CO2 (P42/mnm), at 1 GPa
functional: r²SCAN+D4
volume per atom: 12.6 A^3/atom
expt.: CO2 (Pa-3) at ambient pressure: volume = 14.82 Å³/atom (150 K, diffraction)

RhPtAl2 (Fm-3m), on the lattice of RhNiAl2
functional: HSE06
calculated band-gap energy: 0.00 eV

PoBiBr (P3m1)
functional: HSE06+D3(BJ)
volume per atom: 33.5 A^3/atom

Bi2SbTe3 (P-3m1)
functional: vdW-DF3-opt1
volume per atom: 33.3 A^3/atom

K2NiF4-type Ca2SiO4 (I4/mmm)
functional: LDA
volume per atom: 10.3 A^3/atom
expt.: Ca2SiO4 (P21/c): volume = 14.02 Å³/atom (298 K, diffraction)

Ag2In2S3Te (C2)
functional: SG4
remark: without LO-TO splitting
highest phonon wavenumber at q = 0 (without LO–TO splitting): 302 cm-1

H4MnO2F2 (C2/m), on the lattice of H4CuO2F2
functional: r²SCAN+rVV10
net magnetization: 0.56 μB per atom

VPd3 (P63/mmc)
functional: SevenNet-0 (machine-learned potential)
Hill shear modulus: 39.69 GPa
isotropic Young's modulus in the Voigt–Reuss–Hill (VRH) scheme: 110.5 GPa
elastic modulus C11: 240.8 GPa
elastic modulus C12: 144.1 GPa
elastic modulus C13: 126.2 GPa
elastic modulus C33: 251.4 GPa
expt.: VPd3 (I4/mmm): shear modulus = 75.5 GPa (ultrasonic sound velocities at 10 MHz)

C5FeO5 (C2/c), at 2 GPa
functional: LDA
remark: doubtful
hole eff. mass (directional harmonic avg.): 5.670 mₑ

ScIrCoGe (F-43m), at 15 GPa
functional: LDA
remark: doubtful: a reported test of magnetic order or of stability may not show what is said of it
net magnetization: 0.23 μB per atom

Ti2Co4Al3 (P-3m1)
functional: PBEsol
net magnetization: 0.12 μB per atom

H4CoNBr3 (P63)
functional: PET-OMat-S (machine-learned potential)
formation enthalpy: -0.57 eV/atom